Computed values

* Sc6WO12 in R-3: derived from HSE06, and from the study of self-trapping (r2SCAN, with the carrier's self-interaction removed), with any spin-orbit correction theoretical band gap, with any spin-orbit shift, less the depth of the self-trapped electron's level 2.90 eV
* rhombohedral C9 Cr2 P4 Si9 in R3m: r2SCAN meta-GGA density 3.61 g/cm³, energy above competing phases 71 meV/atom, cohesive energy 5.72 eV/atom
* hexagonal Na1 P1 Sn1 in P6₃mc: HSE06, on the structure from r2SCAN+rVV10 electronic permittivity in HSE06 8.99
* cubic Ga2 S4 Zn1 in Fd3̄m: r2SCAN meta-GGA theoretical band gap 1.71 eV
* norbergite-type Al₃BO₆: HSE06 hybrid DFT theoretical least direct gap 7.78 eV, density 3.79 g/cm³, energy above competing phases 28 meV/atom
* hexagonal Be4 Cu6 Th1 Y1 in P6/mmm: r2SCAN meta-GGA bulk modulus 120 GPa
* tetragonal Al1 Fe5 Si4 in P4/mmm: r2SCAN meta-GGA net magnetic moment 0.00 μB per atom
* monoclinic Ni3 O12 V1 W2 in P2/c: r2SCAN meta-GGA density 7.06 g/cm³, energy above competing phases 41 meV/atom, cohesive energy 5.74 eV/atom
* Ag2MgP2S6 in C2/c: a hybrid's calculation of manganese's light (HSE06 ΔSCF on r2SCAN+U's structure, scaled to measurement) energy of Mn²⁺'s emission 1.37 eV
* SnSiS4 in I-4: r2SCAN meta-GGA theoretical least direct gap 2.74 eV
* tetragonal ordered TlGa₀.₅Al₀.₅Te₂ in I4̄2m: r2SCAN+rVV10 formation energy -0.49 eV per atom
* orthorhombic Cs1 Cu2 Nb1 S4 in P222₁: r2SCAN+rVV10 bulk modulus 26 GPa